DFT results

Ba₄AgV₃O₁₂ (space group Im3̄m); PBE+U; lattice constant a: 8.166 Å
Ta₆CN₂ (space group C2/m), -1.2% biaxial strain in the (001) plane; r2SCAN meta-GGA; lattice constant a: 11.02 Å; lattice constant b: 3.063 Å; lattice constant c: 7.342 Å; density: 15.51 g/cm³; mean distance to the nearest neighbour: 2.172 Å; shortest distance from Ta to its first shell of neighbours: 2.171 Å
MgLaLuO₄ (space group I4mm), at 12 GPa; r2SCAN meta-GGA; lattice constant a: 3.724 Å; lattice constant c: 11.85 Å; density: 8.127 g/cm³; mean distance to the nearest neighbour: 2.023 Å; shortest distance from O to its first shell of neighbours: 1.863 Å; longest distance from O to its first shell of neighbours: 2.230 Å
WTi₂VS₈ (space group Cmm2), +3.6% biaxial strain in the (001) plane; r2SCAN meta-GGA; lattice constant a: 8.490 Å; lattice constant b: 8.571 Å; lattice constant c: 6.506 Å; density: 4.118 g/cm³; mean distance to the nearest neighbour: 2.342 Å; shortest distance from Ti to its first shell of neighbours: 2.359 Å
triphylite (LiFePO₄); PBE+U; lattice constant a: 10.45 Å; lattice constant b: 6.075 Å; lattice constant c: 4.745 Å [measured: a = 10.332, b = 6.01, c = 4.692 Å (diffraction, on the paper's own axes)]
Rb₂PtS₂ (space group Immm); DFT (PBE); lattice constant a: 3.689 Å; lattice constant b: 7.376 Å; lattice constant c: 10.02 Å; density: 5.242 g/cm³; mean distance to the nearest neighbour: 2.809 Å; shortest distance from S to its first shell of neighbours: 2.394 Å [measured: a = 3.64, b = 7.33, c = 9.87 Å (diffraction, on the paper's own axes)]
CdTiO₃ (space group Imma); DFT (PBEsol); lattice constant a: 5.489 Å; lattice constant b: 7.558 Å; lattice constant c: 5.297 Å; density: 6.295 g/cm³; mean distance to the nearest neighbour: 2.002 Å; shortest distance from Cd to another atom: 2.159 Å [measured: CdTiO3 (perovskite, Pnma): density = 6.32 g/cm³]
HfZr3O8 (space group C2/m), -1.5% uniaxial strain along [010]; DFT (PBEsol); lattice constant a: 9.733 Å; lattice constant b: 6.367 Å; lattice constant c: 4.868 Å; density: 6.386 g/cm³; mean distance to the nearest neighbour: 2.078 Å; shortest distance from O to its first shell of neighbours: 2.069 Å